Calculated properties

Compound, Space group, Case, Functional, Remark, Result, measured
ZrS2, -, "sheet, -0.75% biaxial strain in its plane", HSEsol, -, "computed direct gap E_g,dir 2.551 eV", -
modified-fluorite RuO2, -, -, PBE, doubtful: it includes the strain energy of another functional's geometry, heat of formation -0.93 eV atom⁻¹, RuO2 (P42/mnm): formation enthalpy = -72.8 kcal/mol (298 K)
WSeTe, -, sheet, HSE06, -, "computed direct gap E_g,dir 2.017 eV", -
NiCu4, C2/m, +1.5% biaxial strain in the (001) plane, WC, -, computed band gap E_g 0.00 eV, "unstrained Cu0.8Ni0.2 (alloy): band gap = 0 eV (metallic, no gap)"
GaVCGe, "P3m1, No. 156", -, PBE, -, mean atomic volume 16.0 Å³/atom, -
C, "R-3m, No. 166", (0001) plane strained biaxially by -1.2%, GFN1-xTB (tight binding), -, mean atomic volume 8.5 Å³/atom, "unstrained C (Fd-3m): volume = 5.67 Å³/atom (313 K, diffraction)"
CdSn2CuO4, P4mm, at 3 GPa, LDA, doubtful, DOS near E_F (about ±0.2 eV) 0.150 states/eV per atom, -
SrPbY4O8, Amm2, on the lattice of SrPbLa4O8, PBE, -, average nearest-neighbour interatomic distance 2.329 Å; mean Y-site bond distance (CN = 6) 2.402 Å, -
HfNF, "P-1, No. 2", (001) plane strained biaxially by -1%, HSE06@PBE, -, "computed direct gap E_g,dir 4.379 eV", -
CuAu-type LiBi, -, -, CHGNet 0.3.0 (machine-learned potential), without LO-TO splitting, highest optical phonon frequency at Γ 147 cm^-1, -
In3Sb, Pmm2, -, PET-OMAD-S (machine-learned potential), doubtful: it relaxed to a cell whose proportions differ from the given one's by over 8%, mean atomic volume 26.1 Å³/atom, -
Hf3Si3N8, "R3, No. 146", -, PBEsol, doubtful, CBM effective mass 1.01 mₑ, -